compound & space group & case & lab value & method & remark & result \\
\hline
Cd2MnO4 & #69 & - & - & GGA-PBEsol & - & distance from O to its farthest first-shell neighbor 2.178 Å \\
AlIn5NAs5 & #6 & - & - & GGA-PBEsol & - & cell volume per atom 24.5 Å³ per atom \\
Ba2TiTaO6 & #123 & - & - & GGA-PBE & - & heat of formation -3.15 eV per atom \\
fluorite-type SrBr2 & - & - & - & HSE06@PBE & - & calculated minimum vertical band gap 5.634 eV \\
In2SeS & #187 & P-6m2 order with 0% unlike pairs & - & PBE+D3(BJ) & - & calculated density 5.070 g/cc; mean NN distance 2.597 Å; lattice parameter a 3.958 Å; c 32.90 Å \\
BaAl2 & #227 & - & - & vdW-DF-cx & - & D(E) averaged from about 0.2 eV below to about 0.2 eV above EF 0.565 states/eV per atom; arithmetic mean of the Voigt and Reuss shear moduli 32.95 GPa; E_VRH 79.70 GPa; elastic stiffness constant C11 88.55 GPa; elastic stiffness constant C12 24.26 GPa; elastic stiffness constant C44 33.50 GPa \\
MoFeB & #69 & +1% biaxial strain in the (001) plane & - & GGA-PBE & - & lattice parameter a 4.587 Å; length of lattice vector b 7.565 Å; c 7.600 Å; calculated density 8.191 g/cc; mean NN distance 2.288 Å; shortest Fe nearest-neighbour distance 2.279 Å \\
InAlN2 & C2/m & - & - & r²SCAN & without LO-TO splitting & maximum zone-center phonon frequency (no LO-TO splitting) 711 cm-1 \\
GaAl2 & I4/mmm & at 4 GPa & - & GGA-PBE & without LO-TO splitting & maximum zone-center phonon frequency (no LO-TO splitting) 295 cm-1 \\
Mg2SiO4 & #227 & -2.4% uniaxial strain along [110], other dimensions held & - & LDA & - & hole eff. mass (directional harmonic avg.) 1.886 m0; energy relative to the unstrained structure 6.257 meV per atom; uniaxial stress σ (positive in tension) -9.325 GPa \\
CuAl & #166 & - & CuAl (C2/m): volume 14.03 Å³/atom (diffraction) & LDA & - & cell volume per atom 12.7 Å³ per atom \\
Li2HOI & Pnma & - & - & r²SCAN & doubtful & hole eff. mass (directional harmonic avg.) 2.335 m0 \\